* trigonal SiSb₄Te₇ in P3̄m1, biaxially strained by -2.4% in the (0001) plane: DFT (LDA) (remark: doubtful: the gap is so narrow that the bands may be crossed or inverted) calculated band-gap energy 0.12 eV
* hanawaltite (Hg₇O₃Cl₂), (001) plane strained biaxially by +2%, remaining dimensions unchanged: hybrid DFT (HSE06) calculated minimum direct band gap 1.926 eV, strain energy Es 5.204 meV atom⁻¹, average of the two in-plane principal stresses (tension taken as positive) 1.711 GPa
* Ti5Pb3 in P63/mcm: DFT (r2SCAN) mean atomic volume 20.0 Å³ per atom
* trigonal Mg₃Zn₃Se₅Te in P3m1: hybrid DFT (HSE06) calculated minimum direct band gap 1.858 eV
* orthorhombic Nb₅Ir₇ in Pmm2, uniaxially strained by +1.2% along [010]: DFT-PBEsol electronic density of states near the Fermi level (within about 0.4 eV) 0.813 states/eV per atom, strain energy Es 2.675 meV atom⁻¹, uniaxial stress (+ tensile, − compressive) 4.721 GPa
* orthorhombic KAlO₂, biaxially strained by +1.6% in the (001) plane: DFT (LDA) electron effective mass m* 0.43 m₀
* orthorhombic TiBr₂Cl in Amm2, biaxially strained by +0.5% in the (100) plane: HSE06+D3 calculated minimum direct band gap 1.709 eV, strain energy Es -0.238 meV atom⁻¹, average of the two in-plane principal stresses (tension taken as positive) 0.084 GPa
* rhombohedral LaGaB₂O₆ in R3̄: hybrid DFT (HSE06) (remark: doubtful: it includes the strain energy of another functional's geometry) heat of formation -2.76 eV atom⁻¹
* tetragonal MoCo₂Al₃ in P4/mmm: SevenNet-0 (machine-learned potential) (remark: doubtful: it relaxed to a cell whose proportions differ from the given one's by over 8%) B0 194 GPa
* In2B2PAs3 in Cm, +1.5% biaxial strain in the (010) plane: PET-OMAD-S (machine-learned potential) mean atomic volume 19.7 Å³ per atom
* tetragonal CaCu₂Si₂ in I4/mmm, under 16 GPa pressure: DFT-PBEsol cell parameter a 3.824 angstrom, lattice parameter c 9.562 angstrom, mass density 5.304 g/cm3, average distance from each atom to its closest neighbor 2.406 angstrom, mean Ca-site bond distance (CN = 16) 2.996 angstrom; vs measured: CaCu2Si2 (ThCr2Si2 type, I4/mmm) at ambient pressure: a = 4.04, c = 10 Å
* cubic Co₇Al in Fm3̄m: MEAM (force field) mean atomic volume 11.9 Å³ per atom
* hexagonal Ta₆FeBi₂ in P6̄2m: hybrid DFT (HSE06) lowest optical-branch frequency at the BZ center (negative for an imaginary mode) -32.72 cm^-1
* BaMgTe2 in P4/mmm: PET-OMAD-S (machine-learned potential) lowest optical-branch frequency at the BZ center (negative for an imaginary mode) -104.9 cm^-1
* YbGa2Al2 in I4/mmm: DFT (r2SCAN) (remark: doubtful: two programs disagree under PBEsol) electronic density of states near the Fermi level (within about 0.2 eV) 0.267 states/eV per atom
* tetragonal La₂Ni₃ZnSb₄ in P4̄m2: hybrid DFT (HSE06) (remark: doubtful: it includes the strain energy of another functional's geometry) heat of formation -0.77 eV atom⁻¹
* monoclinic AuSi₄Sb₂ in C2/m: hybrid DFT (HSE06) calculated band-gap energy 0.00 eV
* orthorhombic BaCoO₂ in Cmme, biaxially strained by +1.5% in the (010) plane: SevenNet-0 (machine-learned potential) mean atomic volume 16.0 Å³ per atom; vs measured: unstrained BaCoO2 (P3121): volume = 16.62 Å³/atom (diffraction)
* tetragonal Fe₄CoGa₅ in P4/mmm, biaxially strained by +1% in the (001) plane: SevenNet-l3i5 (machine-learned potential) mean atomic volume 12.3 Å³ per atom
* cubic CaTiF₆ in Fm3̄m: PET-OMat-S (machine-learned potential) mean atomic volume 18.0 Å³ per atom; vs measured: CaTiF6 (R-3m): volume = 16.99 Å³/atom (diffraction)
* cubic Pd₃Al in Fm3̄m: RPA@r²SCAN energy relative to the Pm3̄m phase 24.08 meV atom⁻¹
* Y2CrPt3Si4 in P-4m2: SevenNet-l3i5 (machine-learned potential) lowest optical-branch frequency at the BZ center (negative for an imaginary mode) 54.74 cm^-1
* monoclinic TiWAl₆ in C2/m: DFT-PBEsol mean atomic volume 15.1 Å³ per atom
* Sr2SnO4 in P42/ncm, +3.6% biaxial strain in the (001) plane: vdW-DF-cx calculated band-gap energy 2.43 eV; vs measured: unstrained Sr2SnO4 (Cmce): optical gap = 4.6 eV (roughly, at an unstated temperature, by optical absorption)
* CH3Cl in P21/c: r²SCAN+D3(BJ) electron effective mass m* 1.59 m₀
* orthorhombic KCu₂PSe₄ in I222: SevenNet-l3i5 (machine-learned potential) heat of formation -0.37 eV atom⁻¹
* cubic CoV in Pm3̄m, uniaxially strained by -1% along [110]: PBEsol+SOC total magnetic moment per atom 0.91 μB/atom
* orthorhombic Ni₃Cu₂Zn₃ in Immm, biaxially strained by -1.5% in the (001) plane: DFT (r2SCAN) electronic density of states near the Fermi level (within about 0.2 eV) 0.328 states/eV per atom, strain energy Es 5.982 meV atom⁻¹, average of the two in-plane principal stresses (tension taken as positive) -5.644 GPa
* trigonal Hf₂Sn₂S₇Se in P3m1: DFT (LDA) (remark: doubtful: it includes the strain energy of another functional's geometry) heat of formation -1.07 eV atom⁻¹
* orthorhombic Pb₄SnSe₂Te₃ in Imm2: WC calculated minimum direct band gap 0.348 eV
* tetragonal Hf₃Mn₃Ru₄Ir₂ in P4/mmm: DFT (r2SCAN) mean atomic volume 15.4 Å³ per atom
* Na2FeBr4 in Cmmm, spins up-up-down: HSEsol calculated band-gap energy 3.52 eV